In the lab, Ti2N (P42/mnm) shows a = 4.945, c = 3.034 Å (database). When ε-Ti2N (P42/mnm) is calculated with GGA-PBE, the unit cell dimension a is 4.954 Å and the lattice parameter c is 3.034 Å.